Calculated properties

[HSE06@PBE] Ga3 In3 O12 W1 [R3], -2% (0001) biaxial strain: calculated lowest direct bandgap = 3.773 eV
[HSE06 hybrid DFT] TiO₂-B: calculated lowest direct bandgap = 4.500 eV [experiment: TiO2 (anatase, I41/amd): smallest direct gap 3.5 eV]
[HSE06@PBE] Nb1 O6 Rb2 Ta1 [Pmm2]: calculated lowest direct bandgap = 4.318 eV
[GGA-PBEsol] Al1 Ga1 In2 O6 [R3], P = 4 GPa: calculated lowest direct bandgap = 2.418 eV
[GW (G0W0 from PBE)] Ca1 S1 [Fm-3m], using the CaSe cell parameters: calculated lowest direct bandgap = 4.958 eV [experiment: unstrained Ca1 S1 (NaCl type, Fm-3m): smallest direct gap 5.34 eV (single crystal, 2 K, direct gap at X point)]
[GW (G0W0 from PBE)] Na3Cl2Br [P-6m2], -1.5% biaxial strain in the (0001) plane: calculated lowest direct bandgap = 6.443 eV
[DFT-LDA] Ba2 O6 Sn1 Ti1 [P4/mmm], +0.5% (001) biaxial strain: calculated lowest direct bandgap = 2.071 eV
[PBE+D3(BJ)] Al4 S1 Se3 [P3m1], using the Ga₄Se₃S cell parameters: calculated lowest direct bandgap = 1.823 eV
[AM05] Na2 Nb1 O6 Ta1 [R3]: calculated lowest direct bandgap = 4.250 eV
[GGA-PBE] Ge1 O8 Si2 Sn1 [Pm]: calculated lowest direct bandgap = 2.168 eV
[GGA-PBE] Ge1 N2 O1 Si1 [Cm], +2% (001) biaxial strain: calculated lowest direct bandgap = 3.404 eV
[r2SCAN meta-GGA] K6 S4 Zn1 [P6₃mc], +1.5% [11-20] uniaxial strain: calculated lowest direct bandgap = 2.418 eV
[GGA-PBE] Al1 Ga2 In1 O6 [R3], +1% (0001) biaxial strain: calculated lowest direct bandgap = 2.391 eV
[GGA-PBE] Hf1 O4 Zr1 [P-4m2], using the HfTiO₄ cell parameters: calculated lowest direct bandgap = 4.511 eV
[r2SCAN meta-GGA] K1 La1 O6 Sn2 [P4/mmm], biaxially strained by +2.4% in the (001) plane, cell otherwise fixed: calculated lowest direct bandgap = 2.268 eV
[r2SCAN meta-GGA] cristobalite-type GeO₂ [P4₁2₁2]: calculated lowest direct bandgap = 3.883 eV [experiment: GeO2 (rutile, P42/mnm): band gap 4.6 eV (single crystal, spectroscopic ellipsometry)]